Calculated properties

crystal, space group, system, method, remark, result, expt.
Fe5Si2B, I4/mcm, -, "r2SCAN, from the optical spectrum", -, plasma frequency ω_p of the free electrons 1.54 eV, -
SnPdMg2, F-43m, -, r2SCAN, -, E_form -0.3 eV per atom, -
trirutile Fe2LiF6, P42nm, -, r2SCAN+U, -, cell volume per atom 11 A^3/atom, volume = 11.34 Å³/atom (diffraction)
Nb2OsB2, P4/mnc, -, r2SCAN, -, magnetic moment 0.0 Bohr magnetons per atom, -
Nb4CaO8, Cm, -, "Meep, on r2SCAN", -, wire-grid polarizer extinction ratio at 365 nm 12.3 dB; wire-grid polarizer transmittance at 365 nm 71 %, -
InYRaO4, Pca21, -, HSE06, -, high-frequency dielectric constant ε_∞ 3.90; lowest optical phonon frequency at Γ 50 cm⁻¹; highest phonon frequency at Γ with the non-analytical term correction 665 cm⁻¹, -
Y3InO6, Cmc21, (110) surface, r2SCAN, -, surface formation energy 1.1 J m⁻², -
Mo4SrBa3O16, P1, -, r2SCAN+U, -, E_form -2.7 eV per atom, -
InKBr4, Pnna, -, r2SCANh, -, low-frequency dielectric constant 6, -
BiLa3S6, R-3, -, "HSE06, with r2SCAN's spin-orbit correction", -, calculated photodiode band gap 2.42 eV, -
CrRu3, P63/mmc, -, PBEsol, -, magnetic moment 0.0 Bohr magnetons per atom, -
AlZnAsSe, R3m, -, r2SCAN, -, ρ_calc 4.49 g cm⁻³; E_compound − E_competing phases 1 meV atom⁻¹; E_coh per atom 3.35 eV per atom, -
TbLiCs2Cl6, Fm-3m, (111) facet, r2SCAN, may be polar, surface formation energy 0.4 J m⁻², -
Hf5LuSi4, Amm2, -, r2SCAN, -, cell volume per atom 18 A^3/atom, -
CaGa2S4, R-3m, -, r2SCAN+rVV10, -, magnetic moment 0.0 Bohr magnetons per atom, -
Sc12Ni6Al, Im-3, -, r2SCAN, the magnetic order is undecided, maximum local magnetic moment 0.06 μB; net magnetization 0.07 T; absolute value of the spin polarization at E_F 28 %; energy gain of the FM state over the most stable alternative spin configuration 2 meV per magnetic atom, -
Rb3Mn2Br7, I4/mmm, -, Boltzmann equation in r2SCAN, -, average relative linewidth ⟨Γ/ω⟩ at room temperature from the r2SCAN phonon Boltzmann equation 27.64 %, -
AlZnGd3S7, P63, temperature: 300, HSE06, -, "HSE06-BTE ratio of four-phonon to total scattering for heat-conducting modes at room temperature 28.4 %; κ-weighted median phonon MFP (HSE06, BTE, 300 K) 14.4 nm", -
Ti3O5, C2/m, -, r2SCAN, -, ρ_calc 4.04 g cm⁻³; E_compound − E_competing phases 11 meV atom⁻¹; E_coh per atom 6.75 eV per atom; total DOS at the Fermi energy 0.30 per eV per atom, "density = 4.24 g/cm³ (monoclinic, X-ray density), cohesive energy = 6.5978 eV per atom (monoclinic, 0 K)"
Sn2Cu4Sr, I4/mcm, -, r2SCAN, -, ρ_calc 7.43 g cm⁻³; E_compound − E_competing phases 34 meV atom⁻¹; E_coh per atom 3.65 eV per atom; total DOS at the Fermi energy 0.29 per eV per atom, -
SnCdAg2Se2S2, C2, -, HSE06, -, calculated bandgap 1.2 eV, -
half-Heusler ScNiBi, F-43m, -, strained cells' stresses (r2SCAN+rVV10), -, longitudinal elastic constant c_l (input to AMSET) 187 GPa, -
Hf3ZrO8, P1, -, r2SCAN, -, calculated smallest direct gap 4.90 eV, -
GaPt2Mg2, C2/c, (101) facet, r2SCAN, -, WF 4.3 eV, -
CdMg3O4, Cm, -, r2SCAN, -, "κ_L along a at room temperature (BTE, r2SCAN) 19.03 W/m-K; κ_lat,b (300 K, BTE, r2SCAN) 28.37 W/m-K; c-axis lattice thermal conductivity at room temperature from the Boltzmann transport equation with r2SCAN 18.28 W/m-K; cutoff MFP giving half of the total lattice thermal conductivity at room temperature by the BTE with the r2SCAN meta-GGA 27.8 nm; κ_L (avg., isotopically pure, 300 K, r2SCAN-BTE) 23.07 W/m-K; 4-phonon to total scattering rate ratio τ_4ph⁻¹/τ_tot⁻¹ for heat-carrying modes at room temperature (r2SCAN) 6.73 %", -
AlErO3 perovskite, -, -, r2SCAN, -, ρ_calc 8.05 g cm⁻³; E_compound − E_competing phases -2 meV atom⁻¹, -
USrBa2O6, Fm-3m, carriers: electrons, "HSE06 without spin-orbit coupling, over all directions", or more, CBM effective mass 50.00 m_0, -
ilmenite-type TiMgO3, -, -, Boltzmann equation in the hybrid HSE06, -, "HSE06 BTE fraction of phonon thermal conductivity arising from intermode tunneling at room temperature 5.21 %; lattice thermal conductivity anisotropy ratio κ_max/κ_min at room temperature (BTE, HSE06) 1.09; lowest directional lattice thermal conductivity at room temperature from the Boltzmann transport equation with HSE06 10.48 W/m-K; HSE06 mean relative line width of the phonon modes at room temperature from the Peierls-Boltzmann equation 1.92 %; average lattice thermal conductivity at room temperature from the Boltzmann transport equation (HSE06) 11.14 W/m-K; average lattice thermal conductivity at room temperature for a grain size of 20 nm (HSE06) 4.68 W/m-K", "thermal conductivity = 6.7 W/(m K) (ceramic, 298 K, 1.7% porosity)"
TlSe-type TlInS2, I4/mcm, -, Boltzmann equation in r2SCAN+rVV10, -, "relative coherence contribution to the lattice thermal conductivity at room temperature (BTE, r2SCAN) 12.93 %; κ_L,max/κ_L,min at room temperature (r2SCAN, BTE) 5.05; lattice thermal conductivity along the least conductive direction at room temperature (BTE, r2SCAN) 0.41 W/m-K; average relative linewidth ⟨Γ/ω⟩ at room temperature from the r2SCAN phonon Boltzmann equation 7.50 %; r2SCAN BTE lattice thermal conductivity at room temperature, averaged over x, y and z 0.96 W/m-K; direction-averaged lattice thermal conductivity κ_L for 20 nm grains at room temperature from dispersion-corrected r2SCAN 0.786 W/m-K", -
LaAu2Bi, P63/mmc, -, r2SCAN+rVV10, -, cell volume per atom 25 A^3/atom, -
LiAg6Cd, C2/m, -, r2SCAN, -, magnetic moment 0.0 Bohr magnetons per atom, -
HgMgSe2, Pmn21, -, r2SCANh, -, calculated bandgap 1.4 eV, -